When K4CaSnSe2Te2 [Pm] is calculated with r²SCAN, the directionally averaged hole effective mass (harmonic mean) is 1.592 m_0.
When Ta$_4$AlW$_5$ [No. 123] is calculated with PET-OMAD-S (machine-learned potential), the atomic volume is 16.3 Å³/atom.
When Au$_6$Sb$_3$Te$_2$Se [No. 8] is calculated with HSE (remark: doubtful: it includes the strain energy of another functional's geometry), the heat of formation is 0.02 eV atom⁻¹.
When PdIn$_3$ [No. 63] is calculated with r²SCAN, the DOS within ~0.2 eV of E$_F$ is 0.375 states/eV per atom.
We ran r²SCAN on CuAl$_2$Se$_3$I [No. 8] and found that its directionally averaged hole effective mass (harmonic mean) is 1.098 m_0.
When Ba$_3$SSe$_2$ [No. 71] is calculated with r2SCAN-L, the directionally averaged hole effective mass (harmonic mean) is 0.594 m_0.
We ran MACE-MPA-0 (machine-learned potential) on TaPt$_5$ [No. 12] and found that its lowest Γ-point phonon frequency excluding acoustic modes (imaginary reported as negative) is 85.68 cm^-1.
When TiAgAl [P63/mmc] is calculated with WC, the calculated band gap is 0.00 eV.
When ordered In$_{0.25}$Ga$_{0.5}$Al$_{0.25}$As$_{0.25}$Sb$_{0.75}$ [No. 8] is calculated with GGA-PBEsol, the v$_L$ (polycrystal) is 4.203 km s⁻¹, the polycrystalline transverse sound velocity is 2.374 km s⁻¹ and the Debye temperature from elastic constants is 257.4 K.
When ordered K$_2$Se$_{0.5}$Te$_{0.5}$ [No. 166] is calculated with LDA, the heat of formation is -1.18 eV atom⁻¹.
When CaIrZn [No. 74] is calculated with r2SCAN+SOC, the heat of formation is -0.47 eV atom⁻¹.
We ran PET-OMAD-S (machine-learned potential) on PdCuMg$_2$ [No. 123] and found that its atomic volume is 15.4 Å³/atom.
When GeSc$_2$Te$_4$ [No. 160] is calculated with r2SCAN+rVV10, the theoretical density is 5.397 g cm⁻³, the average distance from each atom to its closest neighbor is 2.842 angstrom, the unit-cell parameter a is 4.081 angstrom, the c lattice constant is 43.06 angstrom and the ⟨d⟩ from the Sc site to its 6 NNs is 2.927 angstrom.
When Sn3Si2 [R-3m] is calculated with GGA-PBEsol, the lowest Γ-point phonon frequency excluding acoustic modes (imaginary reported as negative) is 30.38 cm^-1.
When germanium ditelluride (GeTe$_2$) [No. 164] is calculated with rVV10, the lowest Γ-point phonon frequency excluding acoustic modes (imaginary reported as negative) is 100.3 cm^-1.
When sulfur(VI) oxide (SO$_3$) [No. 14] (biaxial ε$_∥$ = +2%, (010) plane) is calculated with rVV10, the atomic volume is 13.7 Å³/atom. Measurements on unstrained SO3 (P21/c) find a volume of 13.78 Å³/atom (diffraction).
We ran SG4 on V$_5$Cu [No. 65] and found that its atomic volume is 12.8 Å³/atom.
When rocksalt magnesium selenide [No. 225] is calculated with HSEsol, the Γ-point frequency of the computational cell's topmost phonon branch is 332.5 cm^-1.
When ZrNi4Ag [F-43m] (+1.2% biaxial strain in the (001) plane) is calculated with HSE, the calculated band gap is 0.00 eV.
We ran PBEsol+SOC on Mn$_2$NiPt$_9$ [No. 164] (biaxial ε$_∥$ = +2.4%, (0001) plane) and found that its net magnetic moment μ is 0.76 μ_B/atom.
When BeCdSe2 [I-42d] is calculated with r²SCAN, the directionally averaged hole effective mass (harmonic mean) is 0.410 m_0.
When TaV$_2$Mo$_5$ [No. 139] is calculated with r2SCAN+SOC, the DOS within ~0.2 eV of E$_F$ is 0.508 states/eV per atom.
When PdAuZn [No. 107] (biaxial ε$_∥$ = +0.75%, (001) plane) is calculated with LDA, the DOS within ~0.2 eV of E$_F$ is 0.322 states/eV per atom, the Fermi-surface average of v$_F$ is 8.269 10⁵ m/s, the energy difference ΔE with respect to the unstrained lattice is 0.279 meV atom⁻¹ and the direction-averaged in-plane stress σ$_{ip}$ (positive for tension) is 0.486 GPa.
We ran vdW-DF3-opt1 on ZrAu [No. 51] and found that its calculated band gap is 0.00 eV.
We ran HSE on Mg$_4$AuSn [No. 97] (remark: without LO-TO splitting) and found that its top zone-centre optical mode is 245 cm^-1.
When TaNiSi [No. 216] (biaxial ε$_∥$ = +2%, (001) plane) is calculated with TM, the atomic volume is 15.0 Å³/atom.
We ran PBEsol+DMFT on Pt$_2$Ni$_2$CuRu$_3$ [No. 69] (biaxial ε$_∥$ = -2%, (001) plane) and found that its largest persistent d-electron local moment in the paramagnet is 0.354 Bohr magnetons, its maximum short-time (τ = 0) d-shell moment is 1.592 Bohr magnetons and its quasi-particle mass in units of the bare band mass is 1.340.
We ran HSE06+D3 on H$_3$OI [No. 160] and found that its calculated band gap is 4.97 eV.
We ran r²SCAN on MgGe$_4$O$_9$ [No. 5] and found that its ⟨d⟩ from the Mg site to its 7 NNs is 2.337 angstrom.
We ran MGGAC on NiMoF6 [R-3] (remark: doubtful) and found that its average electron effective mass is 8.00 m_0.
We ran HSE on ordered In$_{0.2}$Al$_{0.8}$Sb$_{0.2}$As$_{0.8}$ [No. 160] (biaxial ε$_∥$ = +1%, (11$\bar{2}$0) plane) and found that its lowest Γ-point phonon frequency excluding acoustic modes (imaginary reported as negative) is 40.63 cm^-1.
We ran GGA-PBEsol on Cr$_5$W [No. 12] and found that its Debye temperature from elastic constants is 514.6 K.